Calculated properties

Compound	Symmetry	Method	Remark	E_f [eV per atom]	expt.
KTiO(AsO4)	Pna2_1, #33	GGA-PBEsol	-	-2.21	-
hematite (Fe2O3)	-	HSE06+D3	-	-1.77	formation enthalpy -824.2 kJ/mol
corundum-type V2O3	R-3c, #167	GGA-PBE	-	-2.27	formation enthalpy -1239 kJ/mol (298 K)
sulvanite Cu3VS4	P-43m	r²SCAN	-	-0.71	-
K3Nb2AsSe11	Cc, #9	HSE06+D3	-	-0.82	-
Zn2P2S6	C2/m, #12	r²SCAN	-	-0.52	-
inverse spinel MgFe2O4	Imma, #74	r²SCAN+D3	D3 may have made this false	-2.11	MgFe2O4 (magnesioferrite, inverse spinel, Fd-3m): formation enthalpy -1427 kJ/mol (298 K)
YAg2	I4/mmm, #139	revTPSS	-	-0.31	formation enthalpy -79.8 kJ/mol (high-temperature direct synthesis calorimetry)
C40 VSi2	P6_422, #181	PET-OMat (a learned potential that was trained on PBE), at its own relaxed structure and not DFT's	-	-0.48	formation enthalpy -125.6 kJ/mol (hexagonal)
CrSb2	Pnnm, #58	RPBE	-	0.03	-
KEuSiS4	P2_1, #4	r²SCAN	-	-1.48	-
B11 ZrAg	P4/nmm, #129	HSEsol	-	-0.14	-